Calculated properties

Compound  Space group  Case  Theory  Remark  Result  expt.
PaAsSe  P4/nmm  -  MACE-MPA-0 (machine-learned potential)  -  bulk elastic modulus 94 GPa  -
Ni$_{5}$Al  Pmmn  -  EAM (force field)  -  lowest Γ-point phonon frequency excluding acoustic modes (imaginary reported as negative) 87.67 cm^-1  -
SrLi$_{2}$SiTe$_{4}$  I222  -  DFT-r2SCAN  -  harmonic average of the effective mass of holes over crystal directions 0.482 m_e  -
CuAg3  Pm-3m  -  DFT (LDA)  doubtful  N(E) within ~0.2 eV of E$_{F}$ 0.329 states/eV per atom  -
Pd$_{4}$NiAgSn$_{2}$  Pmmm  -  DFT (LDA)  doubtful: it includes the strain energy of another functional's geometry  E$_{form}$ -0.31 eV/atom  -
BaPbZr$_{2}$O$_{6}$  Amm2  -  WC  -  average volume per atom 14.6 Å³ per atom  -
Pb$_{4}$CdS$_{3}$Se$_{2}$  I4/mmm  +2.4% uniaxial strain along [001]  GW (G0W0@r²SCAN)  -  theoretical minimum vertical band gap 1.138 eV  -
Sc2TiO  P63/mmc  +2% biaxial strain in the (0001) plane  rev-vdW-DF2+U  -  N(E) within ~0.2 eV of E$_{F}$ 0.797 states/eV per atom  -
Sr$_{3}$Cr$_{2}$O$_{8}$  R-3m  -  DFT-PBEsol  -  magnetic moment per atom 0.15 μB per atom  Sr3Cr2O8 (monoclinic, orbitally ordered, C2/c): saturation moment per atom = 0.1515 μB (single crystal, in a saturating field, 1.5 K, pulsed high-field magnetisation)
Zr$_{3}$GeN  Cmcm  -  PET-OMAD-S (machine-learned potential)  without LO-TO splitting  ω$_{max}$(Γ) 526 cm^-1  -
Ti2ZrC  P63/mmc  -  OFR2  -  E$_{form}$ -0.54 eV/atom  -
MgSnP$_{2}$O$_{8}$  C2/m  +1% biaxial strain in the (010) plane, other dimensions held  DFT-PBEsol  -  E$_{strained}$ − E$_{unstrained}$ 0.742 meV per atom; ⟨σ$_{∥}$⟩ (tension positive) 1.577 GPa  -
SrAu$_{2}$Sn$_{2}$  P4/nmm  -  PET-OMAD-S (machine-learned potential)  -  average volume per atom 24.5 Å³ per atom  -
Y$_{2}$MnCuSi$_{4}$  Amm2  on the lattice of La2MnCuSi4  PBEsol+SOC  -  N(E) within ~0.2 eV of E$_{F}$ 0.673 states/eV per atom; largest single-site spin moment (m$_{max}$) 1.594 μB; largest magnitude of the atomic orbital moment μ$_{L}$ 0.043 μB  -
Nb$_{6}$MoPd  I4/mmm  -1.5% biaxial strain in the (110) plane, other dimensions held  DFT-r2SCAN  -  average nearest-neighbour interatomic distance 2.783 Å; smallest first-neighbour distance of palladium 2.783 Å; distance from Pd to its farthest first-shell neighbor 2.783 Å  -
MgCd5S6  C222  -  GLLB-SC  -  average electron effective mass 0.20 m_e  -
Ba3Au2Zn2P4  P-3m1  -  MACE-MPA-0 (machine-learned potential)  -  E$_{form}$ -0.77 eV/atom  -
Y$_{2}$HfCu$_{6}$  P6/mmm  -  DFT-HSE06  doubtful: it includes the strain energy of another functional's geometry  E$_{form}$ -0.12 eV/atom  -
Mn$_{3}$Fe$_{2}$Co$_{2}$  Fmmm  at 6 GPa  WC  doubtful: the result may owe much to the strain of another method's geometry  magnetic moment per atom 1.66 μB per atom  -
CrV$_{2}$MoN$_{4}$  P-3m1  P-3m1 order with 18% unlike pairs  DFT-r2SCAN  -  average volume per atom 8.8 Å³ per atom  -
C$_{5}$H$_{5}$ClIN  P2$_{1}$/m  -0.75% uniaxial strain along [001]  r²SCAN+D4  -  harmonic average of the effective mass of holes over crystal directions 3.423 m_e  -
Ba5SnS6  C2/m  +3% biaxial strain in the (100) plane  DFT-r2SCAN  -  theoretical minimum vertical band gap 2.488 eV  -
PuRh$_{2}$Si$_{2}$  I4/mmm  +1% biaxial strain in the (100) plane  MACE-MPA-0 (machine-learned potential)  not the ground state  E$_{strained}$ − E$_{unstrained}$ 2.111 meV per atom; ⟨σ$_{∥}$⟩ (tension positive) 1.975 GPa  -
Sr$_{3}$Ca$_{3}$HfO$_{8}$  C2/m  +2% uniaxial strain along [001]  DFT-PBEsol  -  theoretical band-gap energy 3.75 eV  -